AgCuGa2Se4 (I-4), at 6 GPa by PBEsol => cell volume per atom 21.4 Å³ per atom
Ge3Bi2Te6 (R3m), +1% biaxial strain in the (0001) plane by LDA => cell volume per atom 29.4 Å³ per atom [expt.: unstrained Ge3Bi2Te6 (R3m): volume = 28.37 Å³/atom (diffraction)]
TbCo3Ni2Ge (P63/mmc, No. 194) by PBE => cell volume per atom 13.5 Å³ per atom
ordered Si0.5Sn0.5 (P63mc, No. 186) by LDA => cell volume per atom 25.9 Å³ per atom
AlSb (F-43m) by PBEsol => cell volume per atom 29.3 Å³ per atom [expt.: volume = 28.86 Å³/atom (diffraction)]
SnSi5C6 (P3m1, No. 156) by PBEsol => cell volume per atom 11.2 Å³ per atom
Sm (P63/mmc, No. 194) by CHGNet 0.3.0 (machine-learned potential) => cell volume per atom 34.2 Å³ per atom [expt.: volume = 33.79 Å³/atom (diffraction)]
ordered In0.5Ga0.5P0.5Sb0.5 (Pmm2, No. 25) by PBEsol => cell volume per atom 26.8 Å³ per atom
PrNi6Sn4Si2 (P6/mmm, No. 191) by PBE => cell volume per atom 16.0 Å³ per atom
InCuO (Cmme) by PBE => cell volume per atom 18.7 Å³ per atom
TiW (P21/m, No. 11) by rev-vdW-DF2 => cell volume per atom 16.0 Å³ per atom
CsVMo2O8 (P-3m1, No. 164) by PBE+U => cell volume per atom 19.0 Å³ per atom [expt.: volume = 18.45 Å³/atom (diffraction)]
CaTaO3 (Pm-3m, No. 221), -0.75% [110] uniaxial strain by PBEsol => cell volume per atom 12.7 Å³ per atom
LaSO (Cmce, No. 64), (001)-plane biaxial strain: -2.25% by r2SCAN => cell volume per atom 18.9 Å³ per atom [expt.: unstrained LaSO (Cmce): volume = 19.43 Å³/atom (diffraction)]
Y2VPO8 (I-4m2, No. 119), (001)-plane biaxial strain: -1% by PBEsol => cell volume per atom 12.4 Å³ per atom
ordered In0.5Ga0.5P0.5As0.5 (R3m, No. 160) by PET-OMat-S (machine-learned potential) => cell volume per atom 25.1 Å³ per atom